Calculated properties

When ordered HfSe₀.₇₅S₁.₂₅ (Cm, no. 8) is calculated with PBE+D3(BJ), the calculated smallest direct gap is 0.662 eV.
When the (11-20) surface of RbLaO2 (R-3m) (5.6 Å film) is calculated with PBE+D3, the ionization energy is 2.71 eV.
When Sc5InY2N8 (Pm) is calculated with DFT-PBEsol, the mean electron effective mass is 0.23 m_e.
When gallium niobate(001) surface (C2/m, no. 12) (18.9 Å thick film) is calculated with DFT-PBEsol, the surface energy is 0.68 J/m2.
When umangite (Cu₃Se₂) is calculated with MACE-MPA-0 (machine-learned potential), the volume is 18.1 Å³/atom. Measurements on Cu3Se2 (P-421m) find a volume of 17.56 Å³/atom (diffraction).
We ran DFT-r2SCAN on a neutral Li monovacancy (VLi) (13-fold site) in Li₂Si (R3̄m, no. 166) (supercell of 24 atoms) and found that its density of states within about 0.4 eV of the Fermi level is 0.174 states/eV per atom.
When Al₂GaPAs₂ (Imm2, no. 44) is calculated with DFT-PBE, the lattice constant a is 4.004 Å, the lattice constant b is 12.00 Å, the lattice constant c is 5.655 Å, the density is 3.721 g/cm³, the mean distance to the nearest neighbour is 2.418 Å and the shortest distance between two atoms is 2.384 Å.
We ran DFT-HSE06 on neutral Cu at an interstitial site (Cuᵢ) in beta-cristobalite silica (I4̄2d, no. 122) (24-atom supercell at +1% (001) epitaxial strain) (remark: doubtful) and found that its calculated widest gap near the Fermi level is 2.088 eV. In the lab, undoped SiO2 (phase not stated) shows a band gap of 9.0 eV (indirect).